Computed values

| Compound | Symmetry | Case | measured | Theory | Remark | Result |
|---|---|---|---|---|---|---|
| Ni5AuSn6 | R-3 | - | - | r2SCAN | - | unit-cell edge length a 6.965 Å; lattice parameter c 15.33 Å; ρ 9.304 g/cm³; mean nearest-neighbor separation 2.553 Å; shortest bond length from Au to its first coordination sphere 2.574 Å; longest Au bond length in the first coordination shell 2.784 Å |
| monoclinic Sc2AlGaN4 | C2/m | - | - | BLYP | - | cell volume per atom 10.7 Å³ per atom |
| GaAl4P5 | Imm2 | - | - | r2SCAN | - | ΔEf -0.70 eV per atom |
| orthorhombic LaLu2Ga2 | Fmmm | - | - | PET-OMAD-S (machine-learned potential) | - | cell volume per atom 25.5 Å³ per atom |
| monoclinic BiSbSTeSe | Cm | +1% biaxial strain parallel to (100) | - | rVV10 | - | strain energy per atom 1.316 meV atom⁻¹; mean in-plane normal stress in the tension-positive convention 0.684 GPa |
| hexagonal LiBeSb | P6_3mc | - | - | HSE06 | - | calculated band gap 1.34 eV |
| CGeSi4 | Imm2 | - | - | PBEsol | - | calculated band gap 0.00 eV |
| triclinic InBr2Cl | P1 | - | - | DD-r2SCANH | - | calculated direct gap Eg,dir 5.172 eV |
| tetragonal WPtAg | P4/nmm | +2.4% biaxial strain parallel to (001) | - | r2SCAN | - | unit-cell edge length a 2.855 Å; lattice parameter c 12.06 Å; ρ 16.45 g/cm³; mean nearest-neighbor separation 2.760 Å; shortest bond length from Pt to its first coordination sphere 2.712 Å; longest Pt bond length in the first coordination shell 2.921 Å |
| AgNiP | F-43m | - | - | r2SCAN | - | ρ 7.303 g/cm³; mean nearest-neighbor separation 2.443 Å; unit-cell edge length a 5.643 Å; mean bond length between the Ag site and its 4 nearest neighbours 2.443 Å |
| monoclinic CaZnP | C2/m | ε_[010] = +2%, uniaxial | - | HSE12s | - | cell volume per atom 21.7 Å³ per atom |
| orthorhombic HfMn2Cu2Zn | Imm2 | - | - | HSE06 | - | cell volume per atom 13.3 Å³ per atom |
| triclinic Al3GaSe8 | P1 | - | - | HSE06+D3(BJ) | doubtful | CBM effective mass 0.28 m₀ |
| monoclinic TlAlPAs | Cm | - | - | PBEsol | - | Debye temperature ΘD from the average sound velocity 269.9 K |
| monoclinic Sr2CaSnTeSe3 | Pm | - | - | PBEsol | - | CBM effective mass 0.39 m₀ |
| tetragonal FePt2Ni | P4/mmm | ε_[001] = -1.5%, uniaxial | - | EAM (force field) | - | minimum optical phonon frequency ω_min at the Γ point (imaginary modes negative) 102.1 cm^-1 |
| Mg4TaNbN6 | Cm | at 5 GPa | - | mBJ | - | calculated direct gap Eg,dir 2.542 eV |
| triclinic Au2SbAsS4 | P1 | (010) plane strained biaxially by -3%, remaining dimensions unchanged | - | PBEsol | - | strain energy per atom 7.518 meV atom⁻¹; mean in-plane normal stress in the tension-positive convention -1.785 GPa |
| orthorhombic LaCN2F | Cmcm | - | - | r2SCAN | - | ΔEf -1.92 eV per atom |
| rhombohedral MgLaAg2 | R-3m | - | - | MS-B86bl | - | density of electronic states g(E) within roughly 0.2 eV on either side of the Fermi level 0.774 states/eV per atom; Fermi velocity averaged over the Fermi surface 4.660 10⁵ m/s |
| trigonal MgAg2Te2 | P-3m1 | - | - | LDA (VWN) | - | directional harmonic mean hole mass ⟨1/mh*⟩⁻¹ 0.513 m₀ |
| RhNiCuAl3 | Amm2 | - | - | MACE-MPA-0 (machine-learned potential) | - | Hill shear modulus 57.38 GPa; polycrystalline Young's modulus (Hill) 152.3 GPa; Poisson's ratio (Hill) 0.327; longitudinal sound velocity vl (polycrystalline) 5.920 km s⁻¹; transverse wave speed cT in a polycrystalline solid 3.002 km s⁻¹; Debye temperature ΘD from the average sound velocity 422.8 K |
| tetragonal Hf2ZrAl | P4/mmm | - | - | HSE06 | doubtful: it includes the strain energy of another functional's geometry | ΔEf -0.23 eV per atom |
| tetragonal TiMoRu | P4/nmm | - | - | MS-B86bl | doubtful: it includes the strain energy of another functional's geometry | ΔEf -0.26 eV per atom |
| rhombohedral HfS2 (hafnium disulphide) | R-3m | ε_[0001] = -1%, uniaxial | - | rev-vdW-DF2 | - | strain energy per atom 0.356 meV atom⁻¹; axial stress under uniaxial loading (tensile positive) -0.369 GPa |
| MgGeN2 | R-3m | -1.5% biaxial strain in the (10-10) plane | - | PET-OMAD-S (machine-learned potential) | - | strain energy per atom 6.367 meV atom⁻¹; mean in-plane normal stress in the tension-positive convention -7.293 GPa |
| rhombohedral In3Al2P2As3 | R3m | - | - | r2SCAN | - | calculated direct gap Eg,dir 1.112 eV |
| hexagonal delafossite ScCuO2 | - | - | volume = 12.78 Å³/atom (11 K, diffraction) | r2SCAN | - | cell volume per atom 12.7 Å³ per atom |
| trigonal CsGaCdBr6 | P312 | - | - | MACE-MPA-0 (machine-learned potential) | - | Hill shear modulus 3.80 GPa; polycrystalline Young's modulus (Hill) 10.14 GPa; single-crystal elastic constant C11 25.27 GPa; single-crystal elastic constant C12 12.66 GPa; single-crystal elastic constant C13 6.16 GPa; single-crystal elastic constant C33 8.50 GPa |
| trigonal Mg2ZrN2 | P-3m1 | - | - | r2SCAN+SOC | - | density of electronic states g(E) within roughly 0.2 eV on either side of the Fermi level 0.230 states/eV per atom |
| La6As3P | Cm | +0.5% uniaxial strain along [100] | - | HSE06 | - | calculated band gap 0.00 eV |
| tetragonal SrSO4 (strontium sulphate) | I4_1/amd | - | SrSO4 (celestite, Pnma): thermal conductivity = 1.88 W/(m K) (single crystal, 273 K, crystal orientation unknown) | PET-OMat-S (machine-learned potential) | - | orientation-averaged phonon thermal conductivity at 300 K 4.596 W/m·K; κ_lat ⊥ c at 300 K 3.122 W/m·K; lattice thermal conductivity κL along c at 300 K 7.543 W/m·K; direction-averaged lattice contribution to the thermal conductivity at 300 K with every element isotopically pure 4.711 W/m·K |